DFT results

1. MgZr5ScSn (Amm2): LDA mean atomic volume 21 Å³ per atom
2. TbZrSb (I4/mmm): SevenNet-0 (machine-learned potential) mean atomic volume 26 Å³ per atom
3. Sn₃PbSi₂ (I4̄m2): LDA mean atomic volume 30 Å³ per atom
4. BaSrCuGe (R3m): r2SCAN+rVV10 mean atomic volume 35 Å³ per atom
5. L12 TiIr₃ (Pm3̄m): r²SCAN mean atomic volume 14 Å³ per atom; vs expt.: volume 14.21 Å³/atom (diffraction)
6. Y₆Cu₆In₂Ge (C2/m): r²SCAN mean atomic volume 21 Å³ per atom
7. NaGdSe₂ (R3̄m): GGA-PBEsol mean atomic volume 25 Å³ per atom
8. Au₈CuSn₂ (C2/m): GGA-PBEsol mean atomic volume 18 Å³ per atom
9. CdNb₂O₆ (cadmium metaniobate) (P3̄1m): GGA-PBEsol mean atomic volume 13 Å³ per atom
10. Mg₂HgZnS₄ (I4̄2m): r²SCAN mean atomic volume 23 Å³ per atom
11. Cd₂Zn₂Se₃Te (R3m): SevenNet-0 (machine-learned potential) mean atomic volume 28 Å³ per atom
12. Ta₆Ag₃Au (Amm2): GGA-PBEsol (remark: doubtful: it relaxed to a cell whose proportions differ from the given one's by over 8%) mean atomic volume 17 Å³ per atom
13. FePt₃Ni₃ (Cm): EAM (force field) mean atomic volume 13 Å³ per atom
14. ScAl₃Se₄Te₂ (C2): r²SCAN mean atomic volume 25 Å³ per atom
15. TaNb₃Ir₂Al₆ (P3m1): BEEF-vdW mean atomic volume 16 Å³ per atom
16. Ca₄Zn₂N₂BiSb (Pm): MACE-MPA-0 (machine-learned potential) mean atomic volume 22 Å³ per atom